Task: estimate the r2SCAN meta-GGA result for V substituting for Mo in Mo2GaC MAX phase (P63/mmc) (1 in 16).
Answer: ΔE_sub -0.99 eV

Q: What does HSE06 hybrid DFT give for a Vac_{V}[0] center (site 2 of 2) in W3V4 (No. 139) (35-atom supercell, V-rich conditions) (remark: doubtful: it includes the strain energy of another functional's geometry)?
A: The energy of formation is 3.68 eV.

Task: estimate the r2SCAN meta-GGA result for a V_{W}[0] center in Pt2WTiSi4 (No. 123) (32 atoms/cell).
Answer: average DOS within approximately ±0.4 eV of the Fermi level 0.456 states/eV per atom

Q: What does r2SCAN+rVV10 give for a V_{Te}[0] center (site 1 of 4) in Sn2Ge3SeTe4 (No. 8) (30 atoms/cell)?
A: The mean outward relaxation of the nearest neighbours around the defect is -0.214 Å and the max. displacement of host atoms is 0.263 Å.

Q: What does HSEsol give for the (10-10) surface of Ca2Pd6As3 (P-62m) (6.3 Å film)?
A: The electron work function is 3.89 eV.

Task: estimate the DFT (PBEsol) result for a Sb_{As} center (site 1 of 2) in a sheet of As3Se4 (substitution level 1/12).
Answer: electron work function 4.53 eV

Q: What does HSE06 hybrid DFT give for a neutral O vacancy (site 6 of 9) in SrPb2Ti3O9 (Pm) (30-atom cell)?
A: The calculated maximum gap around the Fermi energy is 1.976 eV and the calculated HOMO-LUMO gap is 1.058 eV.

Task: estimate the DFT (PBEsol) result for a sheet of GaAlSe3.
Answer: calculated maximum gap around the Fermi energy 1.769 eV and calculated HOMO-LUMO gap 1.769 eV

Q: What does Stillinger-Weber (force field) give for Zn2Cd2Se3Te (No. 160)?
A: The elastic constant C44 is 28.68 GPa, the Voigt-Reuss-Hill Poisson ratio ν_VRH is 0.285, the aggregate compressional wave velocity V_P is 4.278 km/s, the v_t (polycrystal) is 2.345 km/s and the θ_D from the mean sound velocity is 260.9 K.

Task: estimate the mBEEF result for the (010) surface of MnFeGe (Pmmn) (3.8 Å film) (remark: doubtful: it includes the strain energy of another functional's geometry).
Answer: surface energy γ 1.62 J/m²

Task: estimate the BEEF-vdW result for the (101) Ga4Ba9 surface (No. 87) (10.4 Å slab).
Answer: electron work function 2.49 eV

Q: What does r2SCAN+SOC give for the (110) Pt5Rh surface (No. 123) (3.9 Å slab) (remark: doubtful)?
A: The average DOS within approximately ±0.2 eV of the Fermi level is 1.593 states/eV per atom.

Task: estimate the r2SCAN+rVV10 result for a Sb_{Ti} center in TiCu2Rb2S4 (No. 132) (substitution level 1/4) (remark: doubtful).
Answer: total spin moment m_s of the cell 0.333 μB and maximum spin magnetic moment on a single atom 0.092 μB

Q: What does HSE06 hybrid DFT give for the (11-20) surface of La2Ag2SiSn (P3m1) (9.3 Å film)?
A: The calculated VBM–CBM gap is 0.00 eV.

Q: What does DFT (PBEsol) give for the (010) Na3Fr2Br5 surface (No. 12) (4.7 Å slab)?
A: The electron affinity is 1.55 eV.

Experimentally, CoSe2 (Pa-3) has a volume of 16.76 Å³/atom (diffraction).
Task: estimate the rVV10 result for 1T-CoSe2.
Answer: mean atomic volume 18.8 A^3/atom